DFT results

We ran r²SCAN+rVV10 on tetragonal CsMn₂AsTe (I4mm) and found that its cell volume per atom is 28.7 A^3/atom.

When cubic CePt (Pm-3m) is calculated with PBE, the cell volume per atom is 22.8 A^3/atom. As measured, CePt (Cmcm) has a volume of 23.78 Å³/atom (diffraction).

When tetragonal MgNi₁₁ (P4/mmm) is calculated with r²SCAN, the cell volume per atom is 10.9 A^3/atom.

When trigonal ThS₂ (P-3m1) is calculated with r²SCAN+rVV10, the cell volume per atom is 29.8 A^3/atom. In the lab, ThS2 (Pnma) shows a volume of 22.29 Å³/atom (diffraction).

We ran PBE on cubic SmMgZn₄ (F-43m) and found that its cell volume per atom is 18.6 A^3/atom.

When monoclinic Zn₂Mn₃O₈ (C2/m) is calculated with r²SCAN+U, the cell volume per atom is 10.2 A^3/atom.

We ran r²SCAN+U+rVV10 on FeF2 (P2/m) and found that its cell volume per atom is 12.1 A^3/atom. Measurements on FeF2 (P42/mnm) find a volume of 12.16 Å³/atom (diffraction).

We ran r²SCAN+U on tetragonal Li₅Ni₁₃O₁₈ (I4₁/amd) and found that its cell volume per atom is 8.7 A^3/atom.

When As (Pm-3m) is calculated with r²SCAN+rVV10, the cell volume per atom is 19.6 A^3/atom. Measurements on As (R-3m) find a volume of 21.33 Å³/atom (78 K, diffraction).

We ran r²SCAN on hexagonal WMoTe₄ (P-6m2) and found that its cell volume per atom is 27.0 A^3/atom.

When orthorhombic KAuSe₂ (Immm) is calculated with r²SCAN, the cell volume per atom is 28.0 A^3/atom. When KAuSe2 (P4/mbm) is measured, the volume is 27.16 Å³/atom (diffraction).

We ran r²SCAN on orthorhombic AgAl₃Te₅ (C222₁) and found that its cell volume per atom is 31.5 A^3/atom.

When orthorhombic K₂LiInSb₂ (Ibam) is calculated with PBE, the cell volume per atom is 32.8 A^3/atom.

We ran r²SCAN on Li2CoOSe (I4/mmm) and found that its cell volume per atom is 12.2 A^3/atom.

We ran r²SCAN+U on LiNiFeF6 (P42nm) and found that its cell volume per atom is 10.9 A^3/atom.

We ran r²SCAN on orthorhombic AgTaO3 (Cmcm) and found that its cell volume per atom is 12.1 A^3/atom. Experimentally, AgTaO3 (R3c) has a volume of 12.10 Å³/atom (diffraction).